First-principles data

B19 TiPd | SevenNet-l3i5 (machine-learned potential) | volume 15.8 Å³ per atom [experimental value: TiPd (Pm-3m): volume = 16.08 Å³/atom (diffraction)]
CuGaI4 [C2/m] | PBE+D3(BJ) | volume 30.6 Å³ per atom [experimental value: CuGaI4 (I-4): volume = 35.91 Å³/atom (diffraction)]
B2 ScAl [Pm-3m, cubic] | r²SCAN | volume 19.1 Å³ per atom
TiNbCo6 [P4/mmm, tetragonal] | PET-OMat-S (machine-learned potential) | volume 11.8 Å³ per atom
Tl2ZnICl3 [P21, monoclinic] | PET-OMAD-S (machine-learned potential) | volume 31.0 Å³ per atom
FeCo2 [P-3m1, trigonal] | GGA-PBE | volume 11.3 Å³ per atom
Si8Ge3C [Pm, monoclinic] | PET-MAD-S 1.6 (machine-learned potential) | volume 18.4 Å³ per atom
Cd3Zn2S3Se2 [P1, triclinic] | PET-OMAD-S (machine-learned potential) | volume 23.6 Å³ per atom
KHgSb [P-6m2, hexagonal] | GGA-PBE | volume 37.1 Å³ per atom
rhombohedral barium titanium oxide [R3m, rhombohedral] | GGA-PBE | volume 13.5 Å³ per atom [experimental value: volume = 12.84 Å³/atom (diffraction)]
Ga5SbP6 [P1, triclinic] | PET-OMAD-S (machine-learned potential) | volume 20.7 Å³ per atom
HfSnS2Se2 [P2/m] | MACE-MPA-0+D3(BJ) (machine-learned potential) | volume 23.7 Å³ per atom
tetradymite-type Sb2SeTe2 [R-3m] | PET-OMAD-S+D3(BJ) (machine-learned potential) | volume 28.0 Å³ per atom [experimental value: volume = 30.32 Å³/atom (302 K, diffraction)]
Au3In [I4/mmm, tetragonal] | GGA-PBEsol | volume 17.9 Å³ per atom [experimental value: Au3In (Pmmn): volume = 17.98 Å³/atom (diffraction)]
ordered Hf0.5Zr0.5Se3 [Pm, monoclinic] | PBE+D3(BJ) | volume 22.9 Å³ per atom
Mg2ZnO3 [Immm, orthorhombic] | GGA-PBE | volume 9.8 Å³ per atom